{"formula": "MnCu4Hg5", "sg": "P4/mmm", "xc": "DFT (LDA)", "magnetic moment [μB per atom]": 0.34}
{"formula": "CdHg2ZnS4", "sg": "P3m1", "xc": "HSE03", "computed band gap [eV]": 0.94}
{"formula": "PtNi3SiGe", "sg": "P-6m2", "xc": "DFT-HSE06", "density of states within about 0.2 eV of the Fermi energy [states/eV per atom]": 0.354}
{"formula": "Cd3PbSeTe3", "sg": "P3m1", "xc": "DFT-PBEsol", "harmonic average of the effective mass of holes over crystal directions [m_e]": 0.339}
{"formula": "Cd2Mn2SeTe3", "sg": "P3m1", "xc": "MACE-MPA-0 (machine-learned potential)", "lowest zone-centre optic mode frequency (negative when imaginary) [cm-1]": 22.96}
{"formula": "CoPdPt", "sg": "Imm2", "xc": "OFR2", "density of states within about 0.2 eV of the Fermi energy [states/eV per atom]": 0.841, "Fermi velocity averaged over the Fermi surface [10⁵ m/s]": 3.652, "near-EF spin polarization [%]": -51.13, "highest spin moment of any atom [μ_B]": 2.028}
{"formula": "K2CdSiTe4", "sg": "Fmm2", "xc": "DFT-r2SCAN", "volume [Å³ per atom]": 33.5}
{"formula": "PtIr2NiGe4", "sg": "Pm", "xc": "PET-OMat-S (machine-learned potential)", "K0 [GPa]": 148}
{"formula": "Ag2AuSb4", "sg": "C2/m", "case": "+1% biaxial strain in the (001) plane", "xc": "TM", "density of states within about 0.2 eV of the Fermi energy [states/eV per atom]": 0.501}
{"formula": "zinc-blende ZnSe", "sg": "F-43m", "case": "started as R3m", "xc": "r2SCAN-L", "volume [Å³ per atom]": 22.9, "expt.": "volume = 22.76 Å³/atom (diffraction)"}
{"formula": "InAsSSe2", "sg": "P3m1", "xc": "rev-vdW-DF2", "computed direct gap Eg,dir [eV]": 0.489}
{"formula": "FeCo2Rh", "sg": "I4/mmm", "xc": "DFT-PBEsol", "lowest zone-centre optic mode frequency (negative when imaginary) [cm-1]": 177.6}
{"formula": "IrCo2AgAl4", "sg": "R-3m", "case": "on the lattice of IrCo2NiAl4", "xc": "DFT-r2SCAN", "density of states within about 0.2 eV of the Fermi energy [states/eV per atom]": 0.621}
{"formula": "C22H10Cl4N2", "sg": "P-1", "case": "at 6 GPa", "xc": "r2SCAN+rVV10", "harmonic average of the effective mass of holes over crystal directions [m_e]": 1.219}
{"formula": "ZnGa2SiO6", "sg": "P-6m2", "xc": "r2SCAN+D3(BJ)", "E_f [eV per atom]": -2.02}
{"formula": "indium(III) fluoride", "sg": "R-3c", "case": "-0.75% biaxial strain in the (0001) plane", "xc": "DFT-PBEsol", "lowest zone-centre optic mode frequency (negative when imaginary) [cm-1]": 111.5, "mean clamped-ion dielectric constant": 2.357, "mean long-wavelength refractive index": 1.535, "signed birefringence (nε − nω)": 0.019, "expt.": "unstrained InF3 (R-3c): refractive index = 1.453 (at 589 nm, only one index listed)"}